DFT results

Ta4VC5 in I4/mmm by PET-OMAD-S (machine-learned potential) => G_VRH 165.2 GPa, VRH-averaged elastic modulus E 418.5 GPa, C11 520.3 GPa, C12 261.7 GPa, C13 136.0 GPa, C33 586.9 GPa
MgZnSi4O10 in Amm2 by SevenNet-0 (machine-learned potential) => G_VRH 76.47 GPa, VRH-averaged elastic modulus E 196.0 GPa, Hill-averaged Poisson ratio 0.282, isotropic aggregate VP 8.096 km/s, speed of sound (shear waves, polycrystal) 4.464 km/s, ΘD (elastic) 692.3 K
NbWHf2Ge8 in Pmmm by PET-OMAD-S (machine-learned potential) => G_VRH 85.89 GPa, VRH-averaged elastic modulus E 213.0 GPa
hcp Mg in P63/mmc by EAM (force field) => G_VRH 15.43 GPa, VRH-averaged elastic modulus E 40.43 GPa, C11 56.24 GPa, C12 28.76 GPa, C13 20.13 GPa, C33 69.40 GPa [experiment: shear modulus 16.6 GPa (300 K), Young's modulus 44.1 GPa (298 K), C11 59.7 GPa (hcp, single crystal, 298 K), C12 25 GPa (hexagonal, single crystal, 298 K, adiabatic), C13 21.8 GPa (hcp), C33 61.7 GPa (experimental value quoted from the AIP Handbook)]
B4P2AsSb in R3m by GFN1-xTB (tight binding) => G_VRH 115.6 GPa, VRH-averaged elastic modulus E 275.6 GPa, C11 318.4 GPa, C12 68.70 GPa, C13 58.02 GPa, C33 337.7 GPa
zinc-blende Sn0.5Ge0.5 by DFT (LDA) => G_VRH 32.55 GPa, VRH-averaged elastic modulus E 81.78 GPa, C11 86.92 GPa, C12 40.49 GPa, C44 40.81 GPa
Ag3PbP7 in P2_1/m by PET-OMat-S (machine-learned potential) => G_VRH 24.02 GPa, VRH-averaged elastic modulus E 60.47 GPa, Hill-averaged Poisson ratio 0.259, isotropic aggregate VP 3.793 km/s, speed of sound (shear waves, polycrystal) 2.164 km/s, ΘD (elastic) 255.5 K
Fe6Co5Pd in Pmmm by SevenNet-l3i5 (machine-learned potential) => G_VRH 56.10 GPa, VRH-averaged elastic modulus E 154.2 GPa, Hill-averaged Poisson ratio 0.374, isotropic aggregate VP 5.676 km/s, speed of sound (shear waves, polycrystal) 2.547 km/s, ΘD (elastic) 375.9 K
Ni2PtPd in Pmmm by SevenNet-0 (machine-learned potential) => G_VRH 63.18 GPa, VRH-averaged elastic modulus E 172.8 GPa, Hill-averaged Poisson ratio 0.367, isotropic aggregate VP 4.806 km/s, speed of sound (shear waves, polycrystal) 2.202 km/s, ΘD (elastic) 311.4 K
La3Al in Pm-3m by PET-OMat-S (machine-learned potential) => G_VRH 18.25 GPa, VRH-averaged elastic modulus E 46.74 GPa, C11 50.59 GPa, C12 28.01 GPa, C44 25.17 GPa, Hill-averaged Poisson ratio 0.281
InP in P-6m2 by GFN1-xTB (tight binding) => G_VRH 37.42 GPa, VRH-averaged elastic modulus E 98.26 GPa, ΔE relative to the WZ phase 154.1 meV per atom [experiment: InP (F-43m): shear modulus 34.3 GPa (isotropic average of measured elastic constants), Young's modulus 86 GPa]
CdZn5S6 in P3m1 by DFT (LDA) => G_VRH 32.10 GPa, VRH-averaged elastic modulus E 85.12 GPa, C11 124.3 GPa, C12 61.70 GPa, C13 51.51 GPa
diamond-cubic Ge in Fd-3m by GFN1-xTB (tight binding) => G_VRH 34.38 GPa, VRH-averaged elastic modulus E 88.54 GPa, C11 105.8 GPa, C12 51.44 GPa, C44 40.23 GPa, Hill-averaged Poisson ratio 0.288 [experiment: shear modulus 54.5 GPa (isotropic aggregate from single-crystal elastic data), Young's modulus 129 GPa, C11 129 GPa (single crystal, 300 K), C12 47.9 GPa (diamond, single crystal), C44 66.66 GPa (single crystal, 298 K), Poisson's ratio 0.27 (diamond, 300 K)]
Ga6AsSb5 in Cm by MACE-MPA-0 (machine-learned potential) => G_VRH 25.85 GPa, VRH-averaged elastic modulus E 65.98 GPa, Hill-averaged Poisson ratio 0.276, estimated Vickers hardness (empirical correlation) 3.904 GPa, isotropic aggregate VP 3.973 km/s, speed of sound (shear waves, polycrystal) 2.209 km/s
W2MoN3 in P-6m2 by PET-MAD-S 1.6 (machine-learned potential) => G_VRH 120.0 GPa, VRH-averaged elastic modulus E 319.8 GPa, C11 503.5 GPa, C12 199.5 GPa, C13 222.1 GPa, C33 593.8 GPa
InAlBi2 in R3m by PET-MAD-S 1.6 (machine-learned potential) => G_VRH 21.25 GPa, VRH-averaged elastic modulus E 54.27 GPa, C11 73.54 GPa, C12 26.53 GPa, C13 21.96 GPa, C33 77.11 GPa